Simulation summary

| compound | symmetry | case | theory | remark | result | experiment |
|---|---|---|---|---|---|---|
| TaSeSI2 | - | free-standing 2D crystal | LDA+SOC | - | electron affinity χ 3.87 eV | - |
| In2YN3 | Immm, orthorhombic | (001) face, film thickness 19.9 Å | PBE | - | mean distance to the closest neighbouring atom 2.318 Å; film thickness measured between the outermost atomic centers 18.24 Å; minimum nearest-neighbour distance 2.258 Å | - |
| TlCu2S2 | I4/mmm, tetragonal | (101) face, film thickness 3.6 Å | r2SCAN | - | computed band gap 0.00 eV | - |
| TlBiS2 | R-3m | (11-20) surface, 4.2 Å film | PBE | - | mean distance to the closest neighbouring atom 2.694 Å; film thickness measured between the outermost atomic centers 2.457 Å; minimum nearest-neighbour distance 2.561 Å | - |
| GeSi2C2Sn | P3m1 | Ga substituting for Si (next to 4 Ge), 25% Ga | r2SCAN | - | DOS near EF (about ±0.4 eV) 0.126 states/eV per atom | - |
| Hf4N3 | R3m | - | PBE | - | volume 13.4 Å^3/atom | - |
| hR3-CaSi2 | - | (10-11) face, film thickness 6.5 Å | PBEsol | - | DOS near EF (about ±0.2 eV) 0.426 states/eV per atom | - |
| SnSi5Ge6 | Pmm2, orthorhombic | Bi_Ge center (site 4 of 4), sublattice concentration 1/12 | r2SCAN | doubtful: it includes the strain energy of another functional's geometry | energy of substitution 1.44 eV | - |
| cubic perovskite SnCaO3 | - | - | PBEsol | - | K0 162 GPa | SnCaO3 (Pnma): bulk modulus 163 GPa (high-pressure diffraction) |
| In6P3SbAs2 | P31m, trigonal | O_P center, sublattice concentration 1/9 | PBEsol | doubtful | energy of substitution -0.83 eV | - |
| monoclinic Ag2CO3 | - | - | PBEsol | - | computed band gap 0.46 eV | band gap 2.5 eV (monoclinic) |
| rutile IrO2 | - | (001) face, film thickness 4.7 Å | PBEsol | - | mean distance to the closest neighbouring atom 1.905 Å; film thickness measured between the outermost atomic centers 3.098 Å; minimum nearest-neighbour distance 1.880 Å | - |
| ordered Hf0.5Zr0.5O2 | Pc, monoclinic | (010) face, film thickness 10.1 Å | LDA | doubtful: it includes the strain energy of another functional's geometry | specific surface energy 2.19 J/m2 | - |
| Ru3NiSi8 | Pm-3m, cubic | - | PBEsol | - | K0 173 GPa | - |
| TiSi3O8 | P3m1, trigonal | - | r2SCAN | - | ΔEf -3.06 eV atom⁻¹ | - |
| rock-salt ZrC | Fm-3m | (001) surface, 9.4 Å film | PBE | - | E_vac − EF 3.95 eV | ZrC (Fm-3m): work function 3.5 eV |